Simulation summary

Q: What does hybrid DFT (HSE06) give for a neutral iron vacancy in Ba2FeNbO6 in P4/mmm (40 atoms per supercell) (remark: not the ground state)?
A: The DOS near EF (about ±0.4 eV) is 0.036 states/eV per atom, the spin polarisation in the vicinity of the Fermi level is 74.55 %, the total magnetic moment per cell is 12 μB and the highest spin moment of any atom is 3.788 μB.

Task: estimate the EV93 result for carbon substituting for nitrogen (site 2 of 6) in Y2Sc3InN6 in P3m1 (substituted fraction x = 1/18).
Answer: calculated largest spacing between adjacent energy levels near the Fermi level 0.447 eV and calculated ε(lowest unoccupied) − ε(highest occupied) 0.000 eV

Task: estimate the hybrid DFT (HSE06) result for Si substituting for Sb in TiV5Sb2 in P-4m2 (1 in 8) (remark: doubtful: it includes the strain energy of another functional's geometry).
Answer: substitution energy -0.41 eV

Task: estimate the DFT (r2SCAN) result for InGaAl8P8Sb2 in C2.
Answer: enthalpy of formation -0.56 eV per atom

Task: estimate the HSE12 result for CsKZn2As2 (11-20) in P-3m1 (8.4 Å thick film).
Answer: electron affinity (EA) 2.01 eV

Task: estimate the r²SCAN+SOC result for a neutral germanium vacancy (site 2 of 5) in Ge13Si in R3 (42-atom simulation cell, Si-rich chemical potentials) (remark: doubtful: it includes the strain energy of another functional's geometry).
Answer: ΔEf 2.94 eV

Task: estimate the hybrid DFT (HSE06) result for Cd2ZnWO6 (010) in P21/c (11.0 Å thick film).
Answer: calculated bandgap 3.78 eV

Task: estimate the r²SCAN+D3(BJ) result for a sheet of W2Mo3S5Se5 in Cm (2 layers) (remark: doubtful).
Answer: VBM depth below vacuum 5.52 eV

Task: estimate the hybrid DFT (HSE06) result for a slab model of the (010) surface of TaMoSi (approximately 12 Å in thickness, {100}-oriented in the parent tetragonal frame, titanium in place of the outermost tantalum).
Answer: calculated bandgap 0.00 eV

Q: What does hybrid DFT (HSE06) give for indium substituting for gallium in Sc3GaO in P63/mmc (substituted fraction x = 1/6)?
A: The DOS near EF (about ±0.4 eV) is 0.672 states/eV per atom.

Q: What does DFT (PBEsol) give for MoRh2Co in Pmm2?
A: The DOS near EF (about ±0.4 eV) is 1.008 states/eV per atom, the spin polarisation in the vicinity of the Fermi level is 0.07 % and the highest spin moment of any atom is 0.585 μB.

Task: estimate the DFT (PBEsol) result for Ta5W6Mo in Immm (remark: without LO-TO splitting).
Answer: ω_max(Γ) 229 1/cm

Q: What does DFT (r2SCAN) give for Pb substituting for Ag (site 3 of 3) in Ca2Ag4ZnAl3 in P-4m2 (1 in 16)?
A: The lattice parameter along the a axis is 4.394 Å, the c-axis length is 10.85 Å, the mean distance between the dopant and its 5 nearest neighbours is 2.824 Å and the relative change in volume per atom is 1.575 %.

In experiments on CaTiF6 (R-3m), the volume is 16.99 Å³/atom (diffraction).
Task: estimate the hybrid DFT (HSE06) result for CaTiF6 in Fm-3m.
Answer: V/N 17.6 Å3/atom

Task: estimate the OFR2 result for RhNiSi4 (11-20) in R-3m (7.8 Å thick film) (remark: doubtful: it includes the strain energy of another functional's geometry).
Answer: surface energy per unit area 1.37 J/m^2

Q: What does hybrid DFT (HSE06) give for CoPt2Ni (10-10) in R-3m (7.7 Å thick film) (remark: doubtful: it includes the strain energy of another functional's geometry)?
A: The surface energy per unit area is 1.91 J/m^2.

Task: estimate the DFT (r2SCAN) result for a neutral nickel vacancy (6-fold site) in Ti6Ni7 in R-3m (52-atom simulation cell, Ti-rich chemical potentials).
Answer: ΔEf 1.74 eV

Q: What does DFT-LDA give for a neutral chromium vacancy in TiTaCr4 in F-43m (vs. pure elements, 24 atoms/cell) (remark: doubtful: it includes the strain energy of another functional's geometry)?
A: The ΔEf is 3.52 eV.

Q: What does DFT (PBEsol) give for TiIr2 (100) in Cmmm (5.8 Å thick film)?
A: The work function φ is 4.96 eV.

Q: What does DFT (r2SCAN) give for MnAuAg (110) in I4mm (11.7 Å thick film)?
A: The DOS near EF (about ±0.2 eV) is 0.382 states/eV per atom and the highest spin moment of any atom is 4.259 μB.

Task: estimate the DFT (PBEsol) result for yttrium substituting for calcium in CaCo4P2 in P42/mnm (substituted fraction x = 1/4).
Answer: DOS near EF (about ±0.4 eV) 0.970 states/eV per atom

Q: What does DFT (r2SCAN) give for ruthenium substituting for iridium (next to 1 Au and 6 La) in La6Ir2CoAu in R3 (substituted fraction x = 1/6)?
A: The substitution energy is 1.21 eV.

Q: What does SevenNet-0+D3(BJ) (machine-learned potential) give for Ca2PbSnO6 (010) in P21/c (5.8 Å thick film)?
A: The surface energy per unit area is 1.22 J/m^2.

Q: What does BEEF-vdW give for a neutral Ag-on-In antisite in Ca2AgIn in Fm-3m (32-atom cell, from the pure elements) (remark: doubtful: it includes the strain energy of another functional's geometry)?
A: The ΔEf is 0.05 eV.

Q: What does r²SCAN+SOC give for a neutral interstitial nitrogen atom in La8RhGe5 in I-4 (28 atoms per supercell)?
A: The DOS near EF (about ±0.4 eV) is 0.414 states/eV per atom.

Task: estimate the DFT (r2SCAN) result for tantalum substituting for ytterbium in Yb3Pd4 in R-3 (substituted fraction x = 1/12) (remark: doubtful).
Answer: DOS near EF (about ±0.4 eV) 6.114 states/eV per atom

Task: estimate the optB88-vdW result for Zr4CuGa in P4/mcc.
Answer: DOS near EF (about ±0.4 eV) 1.246 states/eV per atom

Task: estimate the rVV10 result for a neutral Li vacancy in Li2PdBr6 in P-31m (27-atom cell).
Answer: calculated largest spacing between adjacent energy levels near the Fermi level 0.719 eV and calculated ε(lowest unoccupied) − ε(highest occupied) 0.000 eV

Task: estimate the DFT (r2SCAN) result for La4Sc (110) in I4/mmm (5.1 Å thick film).
Answer: calculated bandgap 0.00 eV

Task: estimate the hybrid DFT (HSE06) result for CsAuF6 in R-3.
Answer: calculated minimum direct energy gap 4.771 eV

Q: What does DFT (PBEsol) give for copper substituting for tungsten in monoclinic ZnWO4 (substituted fraction x = 1/4)?
A: The total magnetic moment per cell is 1 μB and the highest spin moment of any atom is 0.332 μB.

Q: What does TM give for ruthenium substituting for rhodium in Hf2RhNiCu2Al2 in P-4m2 (substituted fraction x = 1/4)?
A: The DOS near EF (about ±0.4 eV) is 0.527 states/eV per atom.